In the lab, GeTe (Fm-3m) shows a volume of 26.81 Å³/atom (diffraction). According to SevenNet-l3i5 (machine-learned potential), α-GeTe (R3m) has a mean atomic volume of 28.4 A^3/atom. Experimentally, Ba3PbO (Pm-3m) has a volume of 32.54 Å³/atom (diffraction). According to WC, inverse perovskite Ba3PbO (Pm-3m) has a mean atomic volume of 32.1 A^3/atom.